First-principles data

TiMo₃N₄ [P6̄m2], +3% biaxial strain in the (11-20) plane, other dimensions held | r2SCAN | density of states N(E) averaged over approximately EF ± 0.2 eV 0.430 states/eV per atom | strain energy 43.88 meV per atom | average in-plane stress (tensile positive) 22.16 GPa
VO2 [Fm-3m], at 6 GPa | LAK | density of states N(E) averaged over approximately EF ± 0.2 eV 0.611 states/eV per atom | mean magnitude of the group velocity on the Fermi surface 1.473 10⁵ m/s | spin polarization near the Fermi level 100 % | largest local magnetic moment (spin contribution) 1.188 Bohr magnetons
rock-salt InN [Fm-3m], -2.25% biaxial strain in the (001) plane, other dimensions held | PBE | density of states N(E) averaged over approximately EF ± 0.2 eV 0.010 states/eV per atom | strain energy 16.05 meV per atom | average in-plane stress (tensile positive) -9.361 GPa
ZrVTe₈ [P422] | PBE | density of states N(E) averaged over approximately EF ± 0.2 eV 0.372 states/eV per atom | spin polarization near the Fermi level 18.47 % | largest local magnetic moment (spin contribution) 0.675 Bohr magnetons
Al, started as fcc | PW91 | density of states N(E) averaged over approximately EF ± 0.2 eV 0.411 states/eV per atom | mean magnitude of the group velocity on the Fermi surface 14.36 10⁵ m/s
TiVSnS₆, 2D slab, -2% biaxial strain in its plane | r2SCAN | density of states N(E) averaged over approximately EF ± 0.2 eV 0.426 states/eV per atom
YAl₂ [Fd3̄m], +0.5% biaxial strain in the (001) plane | PW91 | density of states N(E) averaged over approximately EF ± 0.2 eV 0.589 states/eV per atom | strain energy 0.570 meV per atom | average in-plane stress (tensile positive) 0.934 GPa
Ta₃W₃N₄ [P4mm], +1% uniaxial strain along [110] | LDA | density of states N(E) averaged over approximately EF ± 0.2 eV 0.303 states/eV per atom
CoCu [R-3m] | rev-vdW-DF2 | density of states N(E) averaged over approximately EF ± 0.2 eV 1.004 states/eV per atom | mean magnitude of the group velocity on the Fermi surface 3.350 10⁵ m/s | spin polarization near the Fermi level -65.47 % | largest local magnetic moment (spin contribution) 1.528 Bohr magnetons
MgH₂ [Fm3̄m] | LDA (VWN) | density of states N(E) averaged over approximately EF ± 0.2 eV 0.088 states/eV per atom
YGa₂ [P6/mmm] | PBEsol | density of states N(E) averaged over approximately EF ± 0.2 eV 0.414 states/eV per atom | mean magnitude of the group velocity on the Fermi surface 6.379 10⁵ m/s | melting point 1552 K; vs experiment: melting point 1623 K (congruent melting)
Ga₂S₃ [R3̄c], on the lattice of In2S3 | PBE+D3(BJ) (remark: doubtful) | density of states N(E) averaged over approximately EF ± 0.2 eV 0.033 states/eV per atom